Computed values

Li₅Fe₂Ni₅O₁₂ (C2, #5) / PBE+U / unit-cell edge length a 5.033 Å / b-axis length 8.884 Å / lattice constant c 9.757 Å / conventional unit-cell parameter β 100.8 degrees
SrFe₂HfO₆ (R3, #146), (0001) in-plane biaxial strain of +2% / DFT (r2SCAN) / strain perpendicular to the (0001) plane -1.615 %
LiZnPS4 (I-4), at 0.5 GPa / DFT (PBE) / (V − V0)/V0 -1.614 %
La₂YAlO₆ (P3m1, #156) / DFT (PBE) / CBM effective mass 0.62 m0
W₂MoTe₆ (P3m1, #156) / r2SCAN+rVV10 / mean atomic volume 26 Å^3/atom
ZrNbN₂ (P4/mmm, #123), biaxially strained by +3.6% in the (001) plane, cell otherwise fixed / MACE-MPA-0 (machine-learned potential) (remark: without LO-TO splitting) / highest optical phonon frequency at Γ 378 cm-1
Sn₂SSe₃, atomically thin sheet / hybrid DFT (HSE06) (remark: doubtful) / ionization potential (IP) 6.5 eV
LaMnZn₂ (P4/mmm, #123), (001) in-plane biaxial strain of -1.5% / DFT (PBE) / density of states N(E) averaged over approximately EF ± 0.2 eV 0.738 states/eV per atom / average Fermi velocity 3.933 10⁵ m/s / spin polarisation of the electronic states near the Fermi level -7.46 % / largest single-site spin moment (m_max) 3.301 Bohr magnetons
Na₂Fe₃PdO₆ (R3̄m, #166) / PBE+U / net magnetic moment μ 0.3 μ_B/atom
GaAlO₃ (R3̄, #148), (101̄0) in-plane biaxial strain of +2.4% / HSE06@PBE / computed bandgap energy 5.0 eV; vs observed: GaAlO3 (alloy, R-3c): band gap 6.45 eV (film, XPS energy-loss onset)
TaGe (I4̄m2, #119) / WC / density of states N(E) averaged over approximately EF ± 0.2 eV 0.563 states/eV per atom / average Fermi velocity 5.896 10⁵ m/s
monoclinic NaOH, uniaxial strain ∥ [100]: -2% / DFT (PBE) / mean atomic volume 11 Å^3/atom; vs observed: unstrained NaOH (P21/m): volume 10.98 Å³/atom (diffraction)
HfN (P-6m2) / DFT (PBE) / enthalpy of formation -1.3 eV/atom; vs observed: HfN (Fm-3m): formation enthalpy -374 kJ/mol (298 K)
PbVCSn (P3m1, #156) / rev-vdW-DF2 / enthalpy of formation 0.3 eV/atom
PbSnHgS₃ (I4mm, #107) / DFT (PBEsol) / mean atomic volume 23 Å^3/atom
KPS₃ (C2/m, #12) / PET-OMat-S (machine-learned potential) (remark: without LO-TO splitting) / highest optical phonon frequency at Γ 636 cm-1
HfZrS₄, atomically thin sheet / LAK / ionization potential (IP) 6.8 eV
GaAlPSb (I4̄m2, #119) / optB88-vdW / CBM effective mass 0.08 m0
Fe5NiO8 (R-3m), -1.5% biaxial strain in the (10-10) plane / DFT (PBE) (remark: not the ground state; doubtful) / net magnetic moment μ 0.7 μ_B/atom
CdZn3Se2Te2 (Pm), at 0.5 GPa / HSE06@PBE / computed bandgap energy 1.4 eV
WS₃ (P6/mmm, #191) / PET-MAD-S 1.6 (machine-learned potential) / elastic stiffness coefficient c44 18.08 GPa
K₂CuPCl₆ (Fm3̄m, #225) / DFT (PBEsol) / Voigt–Reuss–Hill shear modulus 16.46 GPa / Young's modulus (Voigt–Reuss–Hill average) 43.54 GPa / elastic stiffness coefficient c11 61.95 GPa / elastic stiffness coefficient c12 30.49 GPa / elastic stiffness coefficient c44 16.96 GPa / Poisson's ratio (Voigt–Reuss–Hill average) 0.323
tetragonal HfO₂ / DFT (r2SCAN) / computed minimum direct energy gap 5.368 eV; vs observed: HfO2 (monoclinic, P21/c): smallest direct gap 5.61 eV (powder, 300 K, diffuse reflectance)
CdSbTe₃ (C2/m, #12) / PBE+D3(BJ) (remark: doubtful) / density of states N(E) averaged over approximately EF ± 0.2 eV 0.149 states/eV per atom